Simulation summary

According to GFN1-xTB (tight binding), fcc Pd (under 3 GPa) has a volume of 15.5 Å³ per atom. Experiment gives Pd (Fm-3m) at ambient pressure a volume of 14.75 Å³/atom (diffraction).
According to GGA-PBEsol, CdCO [I2₁2₁2₁, No. 24] has a volume of 17.3 Å³ per atom.
According to MACE-MPA-0 (machine-learned potential), Mn [Im3̄m, No. 229] (under 9 GPa) has a volume of 10.4 Å³ per atom. Experiment gives Mn (I-43m) at ambient pressure a volume of 12.21 Å³/atom (298 K, diffraction).
According to Vashishta (force field), α-cristobalite SiO₂ [P4₁2₁2, No. 92] (+1.2% (001) biaxial strain) has a volume of 13.8 Å³ per atom. Experimentally, unstrained SiO2 (P41212) has a volume of 14.11 Å³/atom (10 K, diffraction).